HSE06+D3 predicts that KSi2P3 in C2/c, #15 has a calculated band gap of 1.64 eV.
r2SCAN gives BaNd2Ti3O10 in P21/m, #11 (remark: it relaxed far from the starting structure; of the electrons alone, at long wavelengths) an optical index n of 2.21 and an optical birefringence of 0.0888.
In the lab, USi3 (Pm-3m) shows a volume of 16.44 Å³/atom (diffraction). PBE gives USi3 in Pm-3m, #221 a mean atomic volume of 16.3 Å^3/atom.
vdW-DF-cx gives orthorhombic La4Ni3O10 in Cmce, #64 a m_spin(Ni) of 0.00 μB.
When Ti2CS (P63/mmc) is measured, the Debye temperature is 765 K (hexagonal 211 MAX phase, ceramic, calorimetric, specific heat). r2SCANh gives Ti2CS in P63/mmc a characteristic Debye temperature Θ of 786 K.
r2SCAN+D4 gives orthorhombic Ca2Ge a calculated min. direct gap of 0.59 eV.
vdW-DF2 gives LaAu2Ge2 in I4/mmm, #139 a mean atomic volume of 24.3 Å^3/atom.
Experimentally, CaWO4 (I41/a) has a highest zone-centre phonon of 912 cm⁻¹ (scheelite, single crystal, Raman, Ag mode). PBE+D3 predicts that CaWO4 in I41/a, #88 (remark: without LO-TO splitting) has a highest phonon wavenumber at q = 0 (without LO–TO splitting) of 899 1/cm.
When Rh2FeSn (I4/mmm) is measured, a = 4.15, c = 6.91 Å. HSE06 predicts that Rh2FeSn in I4/mmm, #139 has a length of lattice vector a of 4.153 angstrom and a lattice parameter c of 6.914 angstrom.
In experiments on Y5Sn3 (P63/mcm), the volume is 28.03 Å³/atom (diffraction). MS2 gives Y5Sn3 in P63/mcm, #193 a mean atomic volume of 29.4 Å^3/atom.
Experimentally, TiH2 (phase not stated) has a cohesive energy of 3.59 eV per atom. r2SCAN predicts that δ-TiH2 has a cohesive energy of 3.66 eV per atom.
r2SCAN gives CeB4 in P4/mbm, #127 a formation energy from the elements of -0.67 eV per atom.
Measurements on SnTe (Fm-3m) find a formation enthalpy of -61.9 kJ/mol, or -0.321 eV/atom (298.15 K). HSE06+D3 gives rock-salt SnTe in Fm-3m, #225 a formation energy from the elements of -0.31 eV per atom.
Experimentally, InSb (F-43m) has a volume of 34.12 Å³/atom (diffraction). optB86b-vdW gives zinc-blende InSb a mean atomic volume of 35.5 Å^3/atom.
optB86b-vdW gives BaAg2SnS4 in I222, #23 a formation energy from the elements of -0.82 eV per atom.
As measured, NaSc(SeO3)2 (Pnma) has a = 12.807, b = 5.465, c = 8.141 Å (298 K, diffraction, on the paper's own axes). AM05 gives NaSc(SeO3)2 in Pnma, #62 a length of lattice vector a of 12.889 angstrom, a lattice parameter b of 5.522 angstrom and a lattice parameter c of 8.247 angstrom.
Experiment gives KI (Fm-3m) a formation enthalpy of -327.9 kJ/mol (compiled standard enthalpy). AM05 gives rock-salt KI a formation energy from the elements of -1.46 eV per atom.
In the lab, SiP2O7 (Pa-3) shows a = 7.48 Å (K6_1 type). vdW-DF-cx gives SiP2O7 in Pa-3, #205 a length of lattice vector a of 7.685 angstrom.
LAK predicts that K3CdB5O10 in P21/c, #14 has a formation energy from the elements of -2.42 eV per atom.
r2SCAN+rVV10 gives columbite-type NiNb2O6 a m_spin(Ni) of 1.63 μB.
When EuO (Fm-3m) is measured, the bulk modulus is 97 GPa (halite, static compression). BEEF-vdW gives EuO in Fm-3m a bulk modulus K of 90 GPa.
HSEsol gives zircon-type YVO4 a high-frequency relative permittivity of 3.80.
When Na2Te (Fm-3m) is measured, the formation enthalpy is -351.3 kJ/mol (298 K). r2SCAN predicts that Na2Te in Fm-3m, #225 has a formation energy from the elements of -1.12 eV per atom.
PBEsol gives LiCu3TiS4 in P-43m, #215 a mean atomic volume of 17.7 Å^3/atom.
r2SCAN predicts that half-Heusler LuPtBi in F-43m, #216 has a cohesive energy of 5.17 eV per atom.
In the lab, LaSi (Pnma) shows a volume of 25.16 Å³/atom (diffraction). HSE06 predicts that FeB-type LaSi has a mean atomic volume of 25.6 Å^3/atom.
In experiments on YAsO4 (I41/amd), a = 7.044, c = 6.248 Å (zircon). RPBE gives chernovite (YAsO4) a length of lattice vector a of 7.234 angstrom and a lattice parameter c of 6.378 angstrom.
HSEsol predicts that eta-Ti4Ni2O has a formation energy from the elements of -1.16 eV per atom.
In the lab, LaScO3 (Pnma) shows a band gap of 6.0 eV (onset of optical conductivity). PBE0 gives orthorhombic LaScO3 in Pnma (on the r2SCAN structure) a calculated min. direct gap of 6.61 eV.
MS2 predicts that pyrochlore KOs2O6 has a magnetic moment of 0.00 μ_B/atom.
Measurements on Mg2Si (Fm-3m) find a formation enthalpy of -63.59 kJ/mol (cubic). RPA gives Mg2Si in Fm-3m (on the r2SCAN structure) a formation energy from the elements of -0.22 eV per atom.
QSGW with the vertex predicts that orthorhombic LaInO3 in Pnma, #62 (with r2SCAN cell and atomic positions) has a calculated band gap of 5.61 eV.